{"compound": "Cd2HgS3", "space_group": "Imm2", "method": "PET-OMAD-S (machine-learned potential)", "V/N [Å³/atom]": 24.9}
{"compound": "cubic perovskite CsGeBr3", "method": "B3LYP", "V/N [Å³/atom]": 36.8}
{"compound": "Sc5Al2N7", "space_group": "R-3m", "system": "under biaxial strain of +1.5% in the (0001) plane", "method": "DFT-PBEsol", "V/N [Å³/atom]": 10.6}
{"compound": "zinc-blende HgSe", "measured": "volume 28.15 Å³/atom (diffraction)", "method": "DFT-r2SCAN", "V/N [Å³/atom]": 29.7}
{"compound": "Hf2S", "space_group": "P-3m1", "method": "PET-OMAD-S (machine-learned potential)", "V/N [Å³/atom]": 18.8}
{"compound": "TiSnO", "space_group": "P3m1", "method": "r²SCAN+rVV10", "V/N [Å³/atom]": 18.5}
{"compound": "InGa2", "space_group": "I41/amd", "method": "DFT-r2SCAN", "V/N [Å³/atom]": 21.1}
{"compound": "Co2RuSi2", "space_group": "I4/mmm", "system": "under biaxial strain of +1% in the (001) plane", "method": "mBEEF", "V/N [Å³/atom]": 11.9}
{"compound": "In3Al2P5", "space_group": "Imm2", "method": "DFT-r2SCAN", "V/N [Å³/atom]": 23.5}
{"compound": "RhAl", "space_group": "Cmme", "method": "DFT-HSE06", "V/N [Å³/atom]": 13.7}
{"compound": "CaWO4", "space_group": "I41/a", "measured": "volume 13.02 Å³/atom (298 K, diffraction)", "method": "DFT-r2SCAN", "V/N [Å³/atom]": 13.0}
{"compound": "MgHg4SSe4", "space_group": "R3m", "method": "vdW-DF2", "V/N [Å³/atom]": 31.9}
{"compound": "Mg2CdZnO4", "space_group": "R-3m", "method": "MACE-MPA-0 (machine-learned potential)", "V/N [Å³/atom]": 10.7}
{"compound": "SnZrS2Te2", "space_group": "Cm", "method": "rev-vdW-DF2", "V/N [Å³/atom]": 28.5}
{"compound": "MgHg3SSe2Te", "space_group": "Cm", "method": "DFT-HSE06", "V/N [Å³/atom]": 29.2}
{"compound": "Ca3BN3", "space_group": "P4/mmm", "measured": "volume 14.78 Å³/atom (diffraction)", "method": "DFT-HSE06", "V/N [Å³/atom]": 14.7}
{"compound": "HfZrTi2N4", "space_group": "Pmmm", "method": "DFT-PBEsol", "V/N [Å³/atom]": 10.6}
{"compound": "YNbS4", "space_group": "P2/c", "method": "DFT-PBEsol", "V/N [Å³/atom]": 21.0}
{"compound": "La2LuNi2", "space_group": "Cmmm", "method": "BEEF-vdW", "V/N [Å³/atom]": 24.9}
{"compound": "MgGa2SiN4", "space_group": "I-42m", "system": "under biaxial strain of -3% in the (001) plane", "method": "DFT-r2SCAN", "V/N [Å³/atom]": 10.7}
{"compound": "Ti3Ni2Ag3", "space_group": "P-62m", "method": "optPBE-vdW", "V/N [Å³/atom]": 15.7}
{"compound": "Ba2PdAuP2", "space_group": "P-6m2", "method": "rev-vdW-DF2", "V/N [Å³/atom]": 25.4}
{"compound": "Al3NAs2", "space_group": "Imm2", "method": "HISS", "V/N [Å³/atom]": 17.5}
{"compound": "KLa2NbO6", "space_group": "C2/m", "system": "under biaxial strain of -2% in the (001) plane", "method": "HSEsol", "V/N [Å³/atom]": 15.0}